First-principles data

formula, symmetry, system, theory, remark, result, lab value
ZnY3Mg2, "P-3m1, no. 164", -, PET-OMAD-S (machine-learned potential), without LO-TO splitting, ω_max(Γ) 239 1/cm, -
Ga2Co3Ge, "Cmmm, no. 65", +1.2% shear strain between [100] and [001], DFT-PBEsol, -, N(E) within ~0.2 eV of E_F 0.487 states/eV per atom; near-E_F spin polarization 37.40 %; maximum site-projected spin moment 0.535 μB; E_strain 0.465 meV/atom; shear stress 1.070 GPa, -
Ni2TaSi2, "I4/mmm, no. 139", -, DFT-PBEsol, -, volume per atom 12.6 Å³ per atom, -
ZnS, "R3m, no. 160", +3% biaxial strain in the (0001) plane, DFT-r2SCAN, -, theoretical band gap 2.44 eV, "unstrained ZnS (zincblende, F-43m): band gap = 3.66 eV (300 K)"
BiAu3Na2KSb, "R3m, no. 160", -, DFT-r2SCAN, -, E_form -0.44 eV per atom, -
AuB3, P-6m2, on the lattice of IrB3, DFT-r2SCAN, -, (ρλ)_c 24.68 10⁻¹⁶ Ω m², -
Ca2N2S, C2/c, -, DFT-HSE06, without LO-TO splitting, ω_max(Γ) 1629 1/cm, -
AuAg2Na3F6, "C2/m, no. 12", "+1.6% biaxial strain in the (001) plane, other dimensions held", r2SCAN+D3(BJ)-ATM, -, average high-frequency dielectric constant 3.123; n_∞ (orientational average) 1.767, -
MnFe2Ni, R-3m, -, optB86b-vdW, -, N(E) within ~0.2 eV of E_F 1.353 states/eV per atom; mean magnitude of the group velocity on the Fermi surface 2.122 10⁵ m/s; near-E_F spin polarization -18.41 %; maximum site-projected spin moment 2.670 μB, -
Al3AsSb2, "I-4m2, no. 119", -, r2SCAN+rVV10, -, volume per atom 27.0 Å³ per atom, -
Al8Hg3Cu, "Pm-3m, no. 221", -, DFT-PBEsol, doubtful, N(E) within ~0.4 eV of E_F 0.278 states/eV per atom; ΔH_mix relative to HgAl2 (Fm-3m) and CuAl2 (Fm-3m) -3.992 meV/atom, -
YAgOSe, R-3m, -, evGW0@r2SCAN, -, theoretical E_g^dir 1.695 eV, -
TaNbV3Al, R3m, -, r2SCAN+D3(BJ), -, N(E) within ~0.4 eV of E_F 1.010 states/eV per atom; ΔH_mix relative to Nb2V3Al (R-3m) and Ta2V3Al (R-3m) 0.741 meV/atom, -
SrBa2SeO6, "Fm-3m, no. 225", -, PET-OMAD-S (machine-learned potential), -, compression modulus 113 GPa, -
Pt10RhIr, "I4/mmm, no. 139", at 4.5 GPa, DFT-r2SCAN, -, volume per atom 14.8 Å³ per atom, -
CdIrCa2C, "P4/mmm, no. 123", on the lattice of Ca2IrAgC, DFT-HSE06, -, theoretical band gap 0.00 eV, -
SnCaN2, "I-42d, no. 122", -, mBEEF, doubtful: it includes the strain energy of another functional's geometry, E_form -0.49 eV per atom, -
CoMn2Ge, "F-43m, no. 216", -3% biaxial strain in the (001) plane, PET-OMat-S (machine-learned potential), -, E_strain 15.70 meV/atom; average in-plane stress (tensile positive) -6.526 GPa, -
Pt2NbTaS6Se2, "Cm, no. 8", -, TPSS, -, N(E) within ~0.4 eV of E_F 0.421 states/eV per atom, -
ZnMgRb2F6, "Fm-3m, no. 225", -, DFT-r2SCAN, -, theoretical band gap 6.55 eV, -
RhZr2Y, "P4mm, no. 99", -, DFT-PBEsol, -, volume per atom 21.3 Å³ per atom, -
SnInAg, "Pmc2_1, no. 26", -, rev-vdW-DF2, doubtful: it includes the strain energy of another functional's geometry, E_form 0.01 eV per atom, -
InGaAsSb, "P3m1, no. 156", -, PET-OMat-S (machine-learned potential), -, volume per atom 29.9 Å³ per atom, -
LiNiP, P4/nmm, on the lattice of RhNiP, DFT-r2SCAN, -, theoretical band gap 0.00 eV, -
NbRh, P4/mmm, +0.8% biaxial strain in the (100) plane, DFT-HSE06, without LO-TO splitting, ω_max(Γ) 217 1/cm, -
chalcopyrite CdSiP2, -, +1% biaxial strain in the (100) plane, SevenNet-l3i5 (machine-learned potential), -, E_strain 1.125 meV/atom; average in-plane stress (tensile positive) 0.821 GPa, -
Ga5NAs4, "R3m, no. 160", -, DFT-HSE06, -, E_form -0.25 eV per atom, -
Ba4As2HBr, "R-3m, no. 166", -, rSCAN, -, volume per atom 35.4 Å³ per atom, -
low cristobalite (SiO2), -, +1% biaxial strain in the (001) plane, MACE-MPA-0 (machine-learned potential), -, volume per atom 15.8 Å³ per atom, unstrained SiO2 (P41212): volume = 14.27 Å³/atom (diffraction)
Bi2SnSe2Te2, "R3m, no. 160", +0.8% biaxial strain in the (0001) plane, GFN1-xTB (tight binding), -, volume per atom 26.7 Å³ per atom, -
InScY2O, "P4/mmm, no. 123", -, mBEEF, -, N(E) within ~0.2 eV of E_F 0.721 states/eV per atom, -
Nb2Ta2S7Se, "P3m1, no. 156", -, DFT-r2SCAN, -, N(E) within ~0.4 eV of E_F 0.497 states/eV per atom, -